C₁₄H₁₀Bi₄ (space group No. 2) / r2SCAN+D3(BJ) (remark: doubtful: the k-mesh, or the interpolation on it, may be too coarse) / volume: 13.4 Å³/atom
In₃Ga₂As₃Sb₂ (space group No. 44), [010] axis strained uniaxially by +3% / GGA-PBEsol / volume: 28.7 Å³/atom
Al₂TeSe (space group No. 186) / LDA / volume: 26.8 Å³/atom
Cs₂Sb₂TeSe₃ (space group No. 1) / r²SCAN / volume: 43.0 Å³/atom
Pt₇Sn (space group No. 225) / GGA-PBEsol / volume: 15.5 Å³/atom
AlI₂Br (space group No. 12) / r2SCAN+D3(BJ) / volume: 41.7 Å³/atom
AgSnGaF₆ (space group No. 143) / rev-vdW-DF2 / volume: 13.7 Å³/atom
GdY3Cu2O8 (space group Amm2), -2% uniaxial strain along [010] / CHGNet 0.3.0 (machine-learned potential) / volume: 12.6 Å³/atom
rutile VO2 (space group P42/mnm), -3% uniaxial strain along [110] / MACE-MPA-0 (machine-learned potential) / volume: 10.2 Å³/atom [experiment: unstrained VO2 (P42/mnm): volume 9.77 Å³/atom (diffraction)]
Cu₅Au₂Al (space group No. 139) / r²SCAN / volume: 13.3 Å³/atom
Sr₃PbCu₂O₆ (space group No. 2), P1̄-type order, 44% pairs of dissimilar atoms / HSE12s (remark: doubtful: this method may have relaxed the cell to another structure than the given one) / volume: 14.7 Å³/atom
Sc₃Rh₂Pt (space group No. 123), -3% (001) biaxial strain / LDA / volume: 15.9 Å³/atom
SiCl₄ (space group No. 217) / r2SCAN+D3(BJ) / volume: 32.9 Å³/atom
PbZrO3 (space group Amm2) / AM05 / volume: 14.5 Å³/atom [experiment: volume 14.36 Å³/atom (diffraction)]
C18H10Cl2N2O4 (space group P21/c), at 6 GPa / r2SCAN+D3(BJ) / volume: 8.3 Å³/atom [experiment: C18H10Cl2N2O4 (P21/c) at ambient pressure: volume 10.73 Å³/atom (305 K, diffraction)]
Cs₂SiF₆ (space group No. 225) / GGA-PBEsol / volume: 19.3 Å³/atom [experiment: volume 19.52 Å³/atom (diffraction)]
GaSiSbN₄ (space group No. 146) / HSE06 / volume: 16.9 Å³/atom
Au₄Ag₅ (space group No. 139) / EAM (force field) / volume: 16.9 Å³/atom
C₃H₆MoN₂O₆ (space group No. 11) / r2SCAN+rVV10 / volume: 10.3 Å³/atom [experiment: volume 10.82 Å³/atom (173 K, diffraction)]
FeCo₂Ga (space group No. 225) / r²SCAN / volume: 11.4 Å³/atom [experiment: volume 11.80 Å³/atom (diffraction)]
Ba₂Se₃ (space group No. 2) / HSE06 / volume: 34.1 Å³/atom
1T-TaTe₂ (space group No. 164) / HSE06+D3(BJ) / volume: 24.4 Å³/atom [experiment: TaTe2 (C2/m): volume 26.32 Å³/atom (diffraction)]
CaBi₂Ta₂O₉ (space group No. 139) / GGA-PBEsol / volume: 13.2 Å³/atom [experiment: CaBi2Ta2O9 (Cmc21): volume 13.21 Å³/atom (diffraction)]
Ta₁₁W (space group No. 65), +3% (001) biaxial strain / PET-OMAD-S (machine-learned potential) / volume: 17.8 Å³/atom